Simulation summary

At the r²SCAN level, Ba2(SO4)2·H2O (P1, triclinic) shows a net moment of 0.00 μB per atom.
At the r2SCAN, against HSE06's band edges level, a H(i) center in Sc3O4F (C2/m, monoclinic) shows a defect's donor level, below the conduction-band bottom of 2.21 eV, a defect's deepest level, from the nearer band edge of 2.21 eV, a defect's acceptor level, above the valence-band top of 3.98 eV and a formation energy of interstitial H⁺ at the valence-band top, from H2 gas of -2.51 eV.
At the HSE06 level, Mg6TiO8 (P4_332, cubic) shows a calculated least direct gap of 5.26 eV, a density of 3.62 g/cm³ and an energy above competing phases of 50 meV/atom.
At the r2SCAN+rVV10 level, the (001) surface of SnGe4Si (P42/n) shows a surface energy of 0.96 J/m².
According to r²SCAN, LuNb3O6 (Cm, monoclinic) has a net moment of 0.00 μB per atom.
At the r²SCAN level, SrAl3Ge (P4/mmm, tetragonal) shows a surface energy of the lowest termination of the easiest face of 0.44 J/m².
According to r²SCAN, Mg2TaN3 (C2/m, monoclinic) has a density of 7.23 g/cm³, an energy above competing phases of -205 meV/atom and a cohesive energy of 5.61 eV/atom.
According to r²SCAN, Pt2GaGe2 (P6_3/mmc, hexagonal) has a volume of 17.6 Å³ per atom.
At the r2SCANh level, Ag16Al15ReTe8S24 (P1) (no spin) shows a density of 4.57 g/cm³.
At the r2SCAN+U level, YFeSb2O6 (P-31c) shows a calculated band gap of 2.12 eV.
At the r²SCAN level, the (1-10) surface of Li4BaSrCaSi2N6 (P1) shows a surface energy of 0.86 J/m².
At the r²SCAN level, Sr4CuAsS3 (P6_3/mmc, hexagonal) shows a calculated band gap of 0.55 eV.
According to r²SCAN, MgZn5O6 (Cm, monoclinic) has a bulk modulus of 145 GPa.
At the r²SCAN level, Zn2OH(OH) (Pmn2_1, orthorhombic) shows a shear modulus of 18 GPa and a Young's modulus of 49 GPa.
At the r²SCAN level, Sr2Bi3FeO12 (P-1, triclinic) shows a net moment of 0.00 μB per atom.
According to a learned potential, on a structure that the potential relaxed and DFT didn't, W2Ga (Cmcm, orthorhombic) has a volume by a learned potential, on a structure that it relaxed and DFT didn't of 16.31 Å³ per atom, a formation energy by a learned potential, on a structure that it relaxed and DFT didn't of 0.163 eV per atom and an energy above rivals by a learned potential, on a structure that it relaxed and DFT didn't of 202 meV per atom.
At the r²SCAN level, Ta12MoO33 (4 0 -3) (C2, monoclinic) (remark: may be polar) shows a surface energy of 1.30 J/m².
At the r²SCAN level, MgBe3Te4 (Pmn2_1, orthorhombic) shows an energy of formation of -0.57 eV per atom.
According to r2SCAN+rVV10, Cs2AuH2 (4 0 1) (Cmce, orthorhombic) has a work function of 1.91 eV.
According to r2SCAN+rVV10, tin dioxide (P2_1/c, monoclinic) has a volume of 11.9 Å³ per atom. In experiments on SnO2 (P42/mnm), the volume is 11.92 Å³/atom (diffraction).
According to r²SCAN, ordered OsGe0.25Si0.75 (3-1-21) (R3, rhombohedral) (remark: may be polar) has a surface energy of 2.26 J/m².
According to r²SCAN, CdSiI2F4 (I-4, tetragonal) has a net moment of 0.00 μB per atom.
At the r²SCAN level, Sc2Ni (Fd-3m, cubic) shows a net moment of 0.00 μB per atom.
At the r2SCAN+U level, LiFeVO4 (P4_322, tetragonal) shows an energy of formation of -2.17 eV per atom.